| crystal | symmetry | system | functional | remark | highest Γ-point phonon frequency [cm^-1] | experimental value |
|---|---|---|---|---|---|---|
| SrMg$_2$As$_2$ | I4/mmm | - | PBEsol+D3(BJ) | without LO-TO splitting | 334 | - |
| MgSc$_2$Se$_4$ | R$\bar{3}$m | - | PET-OMat-S+D3(BJ) (machine-learned potential) | without LO-TO splitting | 357 | - |
| tetragonal HfO$_2$ | - | P = 2.5 GPa | DFT-PBEsol | without LO-TO splitting | 680 | HfO2 (P21/c) at ambient pressure: highest zone-centre phonon 773 cm⁻¹ (Raman scattering) |
| Sc$_4$Co | I4/m | (100) in-plane biaxial strain of +1%, no out-of-plane cell relaxation | MACE-MPA-0 (machine-learned potential) | without LO-TO splitting | 200 | - |
| Ti$_4$RuPd | P4/mmm | - | HSE03 | without LO-TO splitting | 339 | - |
| Mo$_5$Ir | Cmmm | - | DFT-PBEsol | without LO-TO splitting | 243 | - |
| CdSiF$_6$ | R$\bar{3}$ | - | DFT-PBEsol | without LO-TO splitting | 688 | - |
| NaAgYInI$_6$ | R3 | (0001) in-plane biaxial strain of +2%, no out-of-plane cell relaxation | DFT-r2SCAN | without LO-TO splitting | 151 | - |